Computed values

Within GGA-PBEsol, MnFeCo6 (P4/mmm) is found to have a unit cell dimension a of 3.463 Å, a c of 6.925 Å, a volumetric mass density of 9.287 g/cm3, a mean NN distance of 2.431 Å, a min. Co–1NN distance of 2.425 Å and a maximum distance from Co to its first-shell neighbors of 2.472 Å.

cubic NbMnCoAl (F-43m) was studied in WC, where its volume per atom equals 12.9 Å3/atom.

Within r²SCAN, monoclinic Ba2SrTi3O9 (Pm) (under biaxial strain of +1.2% in the (001) plane) is found to have an E_strained − E_unstrained of 1.924 meV per atom and a ⟨σ_∥⟩ (tension positive) of 2.210 GPa.

tetragonal Hf3NbO8 (P-4m2) (under biaxial strain of +0.8% in the (110) plane) was studied in r²SCAN, where its E_strained − E_unstrained equals 1.570 meV per atom and its ⟨σ_∥⟩ (tension positive) equals 3.213 GPa.

rock salt lanthanum monoarsenide was studied in GGA-PBEsol, where its VRH shear modulus G equals 43.27 GPa, its VRH Young's modulus equals 107.9 GPa, its C11 equals 170.1 GPa, its C12 equals 21.38 GPa, its C44 equals 29.63 GPa and its isotropic Poisson ratio (VRH) equals 0.247.

rock salt tin monophosphide was studied in BLYP (remark: doubtful: it includes the strain energy of another functional's geometry), where its ΔE_f equals 0.16 eV atom⁻¹.

orthorhombic tin(II) fluoride was studied in r²SCAN, where its calculated VBM–CBM gap equals 3.56 eV.

Within revPBE, MgNiO2 (P3m1) is found to have a calculated VBM–CBM gap of 0.77 eV.

Within LDA, rhombohedral InAlAsSb (R3m) (remark: doubtful) is found to have a density of states within about 0.2 eV of the Fermi energy of 0.052 states/eV per atom.

tetragonal NaFeHf2O6 (I-42m) was studied in GGA-PBEsol (remark: not the ground state), where its ΔE_f equals -2.55 eV atom⁻¹.

Within PBE+D3(BJ), MoNbS4 (P-6m2) (+2.4% biaxial strain in the (0001) plane, other dimensions held) is found to have a density of states within about 0.2 eV of the Fermi energy of 0.460 states/eV per atom, an E_strained − E_unstrained of 16.20 meV per atom and a ⟨σ_∥⟩ (tension positive) of 5.737 GPa.

orthorhombic Hf2ZrSiO8 (C222) (in the unit cell of Hf2ZrTiO8) was studied in GGA-PBEsol (remark: doubtful), where its reciprocal of the direction-averaged inverse hole effective mass equals 3.805 mₑ.

Within GLLB-SC, wurtzite AlSb (P63mc) is found to have a CBM effective mass of 0.17 mₑ. Experiment gives AlSb (F-43m) an electron mass of 0.3 m_e (approximate).

Within PET-OMAD-S (machine-learned potential), orthorhombic Na4Au2SbAs (Amm2) (under biaxial strain of -0.75% in the (100) plane) is found to have an E_strained − E_unstrained of 0.483 meV per atom and a ⟨σ_∥⟩ (tension positive) of -0.441 GPa.

trigonal Mo2Se3Te (P3m1) (+1.5% biaxial strain parallel to (0001), zero out-of-plane strain) was studied in PBE+D3(BJ) (remark: doubtful), where its CBM effective mass equals 0.71 mₑ.

Within MS2, hexagonal Mn5Sn3 (P63/mcm) is found to have a magnetization M of 2.00 μB per atom. In experiments on Mn5Sn3 (hexagonal NiIn type, P63/mmc), the saturation moment per atom is 0.769 μB.

Within GGA-PBE, hexagonal WMoS4 (P-6m2) (under biaxial strain of +1% in the (0001) plane) is found to have a calculated smallest direct gap of 1.437 eV. When unstrained Mo0.5W0.5S2 (alloy, 2H, P63/mmc) is measured, the smallest direct gap is 1.94 eV (80 K, reflectance spectroscopy).

tetragonal HfSn3O8 (P-42m) was studied in r²SCAN, where its unit cell dimension a equals 5.036 Å, its c equals 5.357 Å, its volumetric mass density equals 8.098 g/cm3, its mean NN distance equals 2.017 Å, its min. Hf–1NN distance equals 2.070 Å and its maximum distance from Hf to its first-shell neighbors equals 2.070 Å.

MnVNP (Cc) (+1.6% biaxial strain in the (001) plane) was studied in GGA-PBEsol, where its E_strained − E_unstrained equals 3.702 meV per atom and its ⟨σ_∥⟩ (tension positive) equals 3.572 GPa.

Within GGA-PBE, orthorhombic Fe2ZnB2 (Cmmm) is found to have a density of states within about 0.2 eV of the Fermi energy of 0.384 states/eV per atom, a spin polarisation of the electronic states near the Fermi level of 26.19 % and a largest atomic spin magnetic moment of 1.111 μB.

monoclinic FeCd13 (C2/m) was studied in r²SCAN, where its calculated VBM–CBM gap equals 0.00 eV.

hexagonal Pd8In3Sn (P-6m2) (under 12 GPa) was studied in r²SCAN, where its unit cell dimension a equals 4.446 Å, its c equals 10.98 Å, its volumetric mass density equals 11.62 g/cm3, its mean NN distance equals 2.626 Å, its min. Sn–1NN distance equals 2.567 Å and its maximum distance from Sn to its first-shell neighbors equals 2.910 Å.

orthorhombic HfZrTi2N4 (Pmmm) (under biaxial strain of -0.8% in the (010) plane) was studied in r²SCAN, where its wavenumber of the lowest-lying optical phonon at the Brillouin zone centre (negative if imaginary) equals 122.0 cm-1.

Within MACE-MPA-0 (machine-learned potential), tetragonal ZrTa2N3 (I4/mmm) is found to have a bulk elastic modulus of 342 GPa.

rhombohedral BFO (R3c) (under biaxial strain of +0.5% in the (0001) plane) was studied in GGA-PBE, where its strain along the (0001) plane normal equals -0.348 %.

Within WC, monoclinic Ga3SbN4 (Cm) (in the unit cell of Ga3AlN4) is found to have a CBM effective mass of 0.46 mₑ.

TaVWC2 (R3m) (on the lattice of HfVWC2) was studied in GGA-PBEsol, where its mean NN distance equals 2.132 Å and its mean Ta-site bond distance (CN = 3) equals 2.156 Å.

ZrCo6Si6 (P6/mmm) was studied in TPSS (remark: doubtful: it includes the strain energy of another functional's geometry), where its ΔE_f equals -0.64 eV atom⁻¹.

rhombohedral AgAuAl (R3m) was studied in SevenNet-l3i5 (machine-learned potential) (remark: without LO-TO splitting), where its highest optical phonon frequency at Γ equals 301 cm-1.

glaserite-type K3NaSe2O8 (under uniaxial strain of +3% in the [1-100] direction, other dimensions fixed) was studied in SCAN (remark: doubtful), where its reciprocal of the direction-averaged inverse hole effective mass equals 4.935 mₑ.

tetragonal NaAg2SbTe4 (I-42m) was studied in GGA-PBEsol, where its volume per atom equals 34.3 Å3/atom.

Within SCAN, rhombohedral HgZnSe2 (R3m) (remark: doubtful: so small a gap may close between the k-points) is found to have a calculated VBM–CBM gap of 0.09 eV.